First-principles data

DFT-PBEsol predicts that Ge3 Sn1 Zr4 in P3m1, No. 156 (+2.4% biaxial strain parallel to (0001), zero out-of-plane strain) has a calculated bandgap of 0.00 eV. PET-OMat-S+D3(BJ) (machine-learned potential) predicts that cubic Si3N4 ((001)-plane biaxial strain: -1.2%) has an average volume per atom of 8.1 A^3/atom. Experiment gives unstrained Si3N4 (P63/m) a volume of 10.39 Å³/atom (200 K, diffraction). RPBE gives Mo2 Nb1 W1 in Imm2, No. 44 an average volume per atom of 16.7 A^3/atom. DFT (LDA) gives O9 Sr3 Ti2 Zr1 in Cmmm, No. 65 an average volume per atom of 12.3 A^3/atom. DFT-PBE predicts that Al1 As3 Bi1 In3 in R3m, No. 160 has a density of states N(E) averaged over approximately E_F ± 0.2 eV of 0.098 states/eV per atom. DFT-PBE predicts that As2 O6 Sr1 in P-31m, No. 162 (in the unit cell of CaAs2O6) has a Debye temperature from elastic constants of 538.2 K. DFT-r2SCAN predicts that MgZnO2 in C2/m (-3.6% uniaxial strain along [100]) has a calculated direct band gap of 3.188 eV. Experiment gives MgZnO2 (alloy, P63mc) a band gap of 4.5 eV (film). PET-OMAD-S (machine-learned potential) predicts that 1T-PdTe2 (remark: without LO-TO splitting) has a maximum zone-center phonon frequency (no LO-TO splitting) of 179 1/cm. DFT-PBEsol gives O12 Pb2 Sn1 Sr2 Ti2 Zr1 in I4mm, No. 107 ((110)-plane biaxial strain: -3%) (remark: doubtful) a m_h* (harmonic average over directions) of 1.439 m₀. CHGNet 0.3.0 (machine-learned potential) gives In1 Sb1 in Pmmn, No. 59 an energy difference ΔE with respect to the zincblende phase of 51.67 meV atom⁻¹. DFT-PBE gives hcp Mg in P63/mmc (-1.5% biaxial strain in the (10-10) plane) (remark: without LO-TO splitting) a maximum zone-center phonon frequency (no LO-TO splitting) of 258 1/cm. When unstrained Mg (hcp, P63/mmc) is measured, the highest zone-centre phonon is 7.23 THz (290 K, Γ3+ mode, from force-constant fit to measured phonon data). HSE06@PBE gives In5Ga3P8 in C2 a calculated direct band gap of 0.923 eV. MACE-MPA-0 (machine-learned potential) predicts that Hf1 O6 Sn2 Ti1 in Fm-3m, No. 225 has an average volume per atom of 13.2 A^3/atom. EAM (force field) gives Ag2 Al1 Cu2 in R3m, No. 160 (uniaxially strained by +3.6% along [0001]) a strain energy per atom of 6.365 meV atom⁻¹ and an axial stress under uniaxial loading (tensile positive) of 3.706 GPa. DFT (LDA) gives S1 Se7 Sn2 Ti2 in P3m1, No. 156 (remark: doubtful: it includes the strain energy of another functional's geometry) a formation energy of -0.72 eV per atom. DFT-PBEsol gives Al2 La1 O6 Sc1 in Imm2, No. 44 a m_h* (harmonic average over directions) of 1.092 m₀. WC+U gives Fe1 Na1 O2 in C2/m, No. 12 ((100)-plane biaxial strain: +1%) a largest atomic spin magnetic moment of 4.168 μ_B. In the lab, unstrained Fe1 Na1 O2 (β, Pna21) shows an ordered moment of 4.2 μB (for Fe, 290 K). optB88-vdW gives Hf2 S8 Sn1 Zr1 in I-42m, No. 121 a calculated direct band gap of 1.302 eV. DFT-r2SCAN predicts that Mn in Im-3m has a density of states N(E) averaged over approximately E_F ± 0.2 eV of 1.928 states/eV per atom, a mean magnitude of the group velocity on the Fermi surface of 2.404 10⁵ m/s, a near-E_F spin polarization of 77.35 %, an elastic stiffness constant C11 of 103.6 GPa, an elastic stiffness constant C12 of 344.0 GPa and an elastic stiffness constant C44 of 140.6 GPa. MACE-MPA-0+D3(BJ) (machine-learned potential) gives Al2 Se1 Te1 in R3m, No. 160 an average volume per atom of 27.2 A^3/atom. DFT-PBEsol predicts that Al1 Ga1 O3 in R3c, No. 161 ((0001)-plane biaxial strain: -0.75%) has an ε_zz (z normal to the (0001) plane) of 0.475 %. DFT-r2SCAN gives Al2 La1 O6 Y1 in R32, No. 155 (uniaxially strained by +3.6% along [11-20]) (remark: without LO-TO splitting) a maximum zone-center phonon frequency (no LO-TO splitting) of 749 1/cm. PBEsol+D3 predicts that buetschliite (K2CaC2O6) ((0001)-plane biaxial strain: -3%) has a m_h* (harmonic average over directions) of 2.027 m₀. PET-MAD-S 1.6 (machine-learned potential) predicts that In1 N4 Sc2 Y1 in P2/m, No. 10 has a VRH shear modulus G of 120.6 GPa, an E_Hill of 294.7 GPa, a Poisson's ratio (Voigt–Reuss–Hill average) of 0.222, a polycrystalline longitudinal sound velocity of 7.624 km s⁻¹, an aggregate shear-wave velocity V_S of 4.559 km s⁻¹ and a Debye temperature from elastic constants of 647.0 K. DFT-PBE predicts that La1 Lu1 O3 in P3m1, No. 156 ((0001)-plane biaxial strain: -1.2%) has a lowest zone-center optical phonon frequency (negative if imaginary) of 94.15 1/cm. DFT-r2SCAN predicts that F2 Nb1 Te1 in P4/mmm, No. 123 has a calculated bandgap of 0.00 eV. DFT-PBE predicts that Au1 In1 Se1 Te1 in P3m1, No. 156 (pressure: 4 GPa) has a change in cell volume of -7.935 %. PBE+D3(BJ) predicts that Cd5 Pb1 S5 Se1 in P3m1, No. 156 (pressure: 0.5 GPa) has a m_h* (harmonic average over directions) of 0.405 m₀. DFT-PBE predicts that Mn1 Te1 in P6_3/mmc, No. 194 ((0001)-plane biaxial strain: -1%) has an average volume per atom of 23.9 A^3/atom. As measured, unstrained Mn1 Te1 (Fm-3m) has a volume of 26.73 Å³/atom (diffraction). DFT-PBEsol predicts that Ga1 In1 Se2 in I222, No. 23 has a formation energy of -0.41 eV per atom. PET-OMAD-S (machine-learned potential) predicts that In4GaPAs4 in I4mm has a formation energy of -0.03 eV per atom. DFT-PBEsol predicts that Co1 Fe1 Mn1 Ni1 in Pmm2, No. 25 has a density of states N(E) averaged over approximately E_F ± 0.4 eV of 1.249 states/eV per atom and a largest atomic spin magnetic moment of 2.241 μ_B.